## orthorhombic NiAuIn [Imma, orthorhombic]
BLYP results
heat of formation: -0.18 eV atom⁻¹

## hexagonal CaAgGe [P63/mmc, hexagonal]
HSE06 results
remark: doubtful
D(E) averaged from about 0.2 eV below to about 0.2 eV above EF: 0.488 states/eV per atom

## trigonal LiYTe2 [P-3m1, trigonal]
SG4 results
lowest optical phonon frequency at Γ (imaginary shown as negative): 94.23 cm^-1
one-third of the trace of the high-frequency dielectric tensor: 10.42
direction-averaged n(0): 3.228

## tetragonal YZrPb [P4/nmm, tetragonal]
HSE06 results
D(E) averaged from about 0.4 eV below to about 0.4 eV above EF: 0.545 states/eV per atom

## orthorhombic CdP2 [Pna21, orthorhombic], (001) plane strained biaxially by +1.2%
HSE06 results
lowest optical phonon frequency at Γ (imaginary shown as negative): 59.67 cm^-1

## hexagonal Mg3ZnO4 [P-6m2, hexagonal], +3% [11-20] uniaxial strain, lateral dimensions fixed
HSE06 results
calculated electronic band gap: 3.97 eV

## tetragonal RuS2 [P42/mnm, tetragonal]
RPA@r²SCAN results
heat of formation: -0.37 eV atom⁻¹
expt.: RuS2 (Pa-3): formation enthalpy = -47 kcal/mol (298 K)

## KO [P42/mnm]
MS2 results
calculated Eg (direct): 2.482 eV

## rhombohedral In4Se3S [R3m, rhombohedral], -0.5% uniaxial strain parallel to [11-20]
r²SCAN+D3(BJ) results
lowest optical phonon frequency at Γ (imaginary shown as negative): 18.10 cm^-1

## BaAu2SiTe3Se [P1], -0.8% uniaxial strain along [100]
WC results
calculated Eg (direct): 0.756 eV

## tetragonal RuNi2Al3 [P4/mmm, tetragonal]
MS1 results
D(E) averaged from about 0.2 eV below to about 0.2 eV above EF: 0.319 states/eV per atom

## Mo3V [Cmcm]
PBEsol results
calculated electronic band gap: 0.00 eV

## triclinic Al5Ge3 [P1, triclinic]
HISS+SOC results
remark: doubtful: it relaxed to a cell whose proportions differ from the given one's by over 8%
average volume per atom: 20.7 Å3/atom

## monoclinic Na2PbGeSe4 [Cm, monoclinic]
PBEsol results
remark: without LO-TO splitting
highest optical phonon frequency at Γ: 263 cm^-1

## monoclinic Co2Al5 [C2/m, monoclinic]
EAM (force field) results
remark: doubtful: it relaxed to a cell whose proportions differ from the given one's by over 8%
average volume per atom: 15.0 Å3/atom
expt.: Co2Al5 (P63/mmc): volume = 13.67 Å³/atom (diffraction)

## tetragonal Sc2FeCuCo4C2 [I4/mmm, tetragonal]
r2SCAN results
D(E) averaged from about 0.2 eV below to about 0.2 eV above EF: 0.569 states/eV per atom

## TiAl3-type Pd3In [I4/mmm, tetragonal], (110) plane strained biaxially by -1%
HSE06 results
lowest optical phonon frequency at Γ (imaginary shown as negative): 135.9 cm^-1

## monoclinic BaSr3Hg4In4 [Pm, monoclinic]
BEEF-vdW results
average volume per atom: 31.9 Å3/atom

## tetragonal LiZn2InSe4 [I-42m, tetragonal]
HISS results
lowest optical phonon frequency at Γ (imaginary shown as negative): 73.01 cm^-1

## CaPt3B [P-6m2]
MACE-MPA-0 (machine-learned potential) results
average volume per atom: 15.8 Å3/atom

## triclinic Li2CaMgBr4Cl2 [P1, triclinic], +2% [010] uniaxial strain, lateral dimensions fixed
HSE06 results
calculated electronic band gap: 5.74 eV

## trigonal Zn3CdAs8 [P-3m1, trigonal]
HSE06 results
average volume per atom: 20.1 Å3/atom

## tetragonal Pd2Ni4ZnCd5 [I4/mmm, tetragonal]
r2SCAN results
average volume per atom: 14.9 Å3/atom

## Ag2Cu3In [P-62m]
r2SCAN results
heat of formation: 0.10 eV atom⁻¹

## monoclinic NaHgSe [C2/m, monoclinic]
r2SCAN results
average volume per atom: 28.6 Å3/atom

## LaScPt2 [Amm2]
r2SCAN results
mass density: 10.83 g/cm3
mean NN distance: 2.870 Å
lattice constant a: 4.486 Å
unit cell dimension b: 3.733 Å
lattice constant c: 10.51 Å
average Sc-site bond length (7 nearest neighbors): 2.955 Å

## tetragonal Cd5SeTe4 [I-4, tetragonal]
r2SCAN results
average volume per atom: 33.9 Å3/atom

## rhombohedral In3Al2AsSb4 [R3m, rhombohedral]
PBEsol results
average volume per atom: 31.1 Å3/atom

## orthorhombic InAl2NAs2 [Imm2, orthorhombic], (100) plane strained biaxially by -1.5%
BLYP results
elastic strain energy: 4.764 meV atom⁻¹
average in-plane stress (σxx + σyy)/2 (tensile > 0): -2.460 GPa

## trigonal ZrVI6 [P-31m, trigonal]
mBJ results
remark: not the ground state
reciprocal of the direction-averaged inverse hole effective mass: 1.583 m_e
maximum local spin moment: 2.468 Bohr magnetons

## tetragonal KNi2Se2 [I4/mmm, tetragonal], under 4 GPa
mBEEF results
average volume per atom: 18.7 Å3/atom
expt.: KNi2Se2 (I4/mmm) at ambient pressure: volume = 20.49 Å³/atom (diffraction)

## B1 CaTe, under 1.5 GPa
r²SCAN+rVV10 results
average volume per atom: 31.1 Å3/atom
expt.: CaTe (Fm-3m) at ambient pressure: volume = 31.93 Å³/atom (diffraction)